* monoclinic C6H6Br3N (space group P21/m): r2SCAN+rVV10 volume 13.7 Å³/atom [experimental value: volume 14.00 Å³/atom (133 K, diffraction)]
* triclinic (NH4)2Co(H2P2O7)2·2H2O (space group P-1): r2SCAN+U+rVV10 volume 9.1 Å³/atom [experimental value: volume 9.77 Å³/atom (301 K, diffraction)]
* tetragonal PuTlO (space group P4/nmm): DFT (r2SCAN) volume 22.0 Å³/atom
* orthorhombic InBa2SbTe5 (space group Pnma): r2SCAN+rVV10 volume 36.2 Å³/atom [experimental value: volume 35.34 Å³/atom (153 K, diffraction)]
* tetragonal Sn2InPt9 (space group P4/mmm): DFT (r2SCAN) volume 16.2 Å³/atom
* Ba2PdPaS5 (space group Cmc21): r2SCAN+rVV10 volume 25.4 Å³/atom
* monoclinic ThBaNa2Te4 (space group P2/m): r2SCAN+rVV10 volume 35.6 Å³/atom
* tetragonal Ga4ZrY (space group I-4m2): DFT (r2SCAN) volume 19.3 Å³/atom